Q: What does GW (G₀W₀@PBEsol) give for ScGaO₃ in R3c, No. 161?
A: The calculated band gap is 5.69 eV.

Q: What does r2SCAN+rVV10 give for a sheet of α-SnO (1 layer thick)?
A: The calculated band gap is 3.39 eV.
As measured, SnO (P4/nmm) has an optical gap of 4.2 eV (nanostructure, 1 layer, electron energy-loss onset).

Task: estimate the AM05 result for hexagonal WO3 in P6/mmm.
Answer: calculated band gap 0.47 eV
Measurements on WO3 (hexagonal, P6/mmm) find a band gap of 2.74 eV (nanostructure, UV-vis diffuse reflectance).

Task: estimate the WC result for L12 TiPd₃(111) (6.7 Å thick film).
Answer: calculated band gap 0.00 eV

Q: What does DFT-LDA give for ordered Si₀.₇₅Ge₀.₂₅ in P4̄m2, No. 115?
A: The calculated band gap is 0.30 eV.

Q: What does DFT-LDA give for a sheet of 1T-Nb₂CS₂ (2-layer)?
A: The calculated band gap is 0.00 eV.
In experiments on bulk Nb2CS2 (MXene), the band gap is 0 eV (a metal, no gap).

Task: estimate the r2SCAN meta-GGA result for rock-salt PbSe(001) in Fm3̄m, No. 225 (9.2 Å thick film).
Answer: calculated band gap 1.08 eV
Experiment gives bulk PbSe (cubic, Fm-3m) a band gap of 0.27 eV (300 K).

Q: What does LAK give for SnS₂(001) in Fd3̄m, No. 227 (10.3 Å thick film)?
A: The calculated band gap is 1.41 eV.
As measured, SnS2 (P-3m1) has a band gap of 2.22 eV (single crystal, n-type, grown by chlorine vapor transport).

Q: What does HSE06@PBE give for wurtzite ZnO in P63mc?
A: The calculated band gap is 2.56 eV.
Experimentally, it has a band gap of 3.35 eV (wurtzite, 300 K, direct).

Q: What does DFT-LDA give for ordered Hf₀.₅Ti₀.₅O₂(100) in I4̄m2, No. 119 (7.7 Å thick film)?
A: The calculated band gap is 3.04 eV.
In experiments on Hf0.5Ti0.5O2 (orthorhombic, Pbcn), the optical gap is 3.42 eV (film, annealed, indirect allowed transition, XPS Hf:Ti 0.38:0.62, optical absorption).

Q: What does HSE06@PBE give for ordered GaP₀.₅As₀.₅ in Cm, No. 8?
A: The calculated band gap is 1.70 eV.
When GaP0.5As0.5 (alloy, F-43m) is measured, the band gap is 2.0 eV (300 K).

Q: What does r2SCAN+D3(BJ) give for SnSSe in Imma, No. 74?
A: The calculated band gap is 0.73 eV.
When SnSSe (alloy, P-3m1) is measured, the band gap is 1.59 eV (nanostructure, diffuse reflectance).

Q: What does PBEsol+D3 give for LaAu₂ in P6/mmm, No. 191?
A: The calculated band gap is 0.00 eV.

Task: estimate the HSE06 hybrid DFT result for a sheet of ordered Sn₀.₅Ge₀.₅S₀.₅Se₁.₅ in Pm, No. 6 (2-layer).
Answer: calculated band gap 0.82 eV

Q: What does DFT-LDA give for a (110) film of Mo (about 9 Å thick, with titanium in place of the outermost molybdenum)?
A: The calculated band gap is 0.00 eV.

Task: estimate the HSE06@PBE result for the (110) surface of PbSnO2 in Imma (7.9 Å film).
Answer: calculated band gap 2.08 eV

Task: estimate the r2SCAN+rVV10 result for BiSbSe2Te in R3m.
Answer: calculated band gap 0.75 eV
Experimentally, BiSbSe2Te (alloy, R-3m) has a band gap of 0.26 eV (5 K, onset of infrared transmittance).

Q: What does HSE06 hybrid DFT give for Cd₂AsBr(112̄0) in P3m1, No. 156 (4.4 Å thick film)?
A: The calculated band gap is 2.68 eV.

Q: What does WC give for a (110) film of InP (about 13 Å thick, with Sb for the outermost P)?
A: The calculated band gap is 0.32 eV.

Q: What does DFT-LDA give for ordered Cd₀.₄Zn₀.₆Se₀.₈Te₀.₂(100) in Imm2, No. 44 (4.2 Å thick film)?
A: The calculated band gap is 1.97 eV.

Q: What does HSE06@PBE give for Ge₂N₂O in Cmc2₁, No. 36?
A: The calculated band gap is 4.09 eV.

Task: estimate the DFT (PBEsol) result for AuCu₂Sn₃(100) in C2/m, No. 12 (10.9 Å thick film).
Answer: calculated band gap 0.00 eV

Task: estimate the r2SCAN meta-GGA result for a (001) film of W (about 14 Å thick, with tantalum in place of the outermost tungsten).
Answer: calculated band gap 0.00 eV

Task: estimate the DFT (PBEsol) result for Pt₃Pd₂ in R3̄m, No. 166.
Answer: calculated band gap 0.00 eV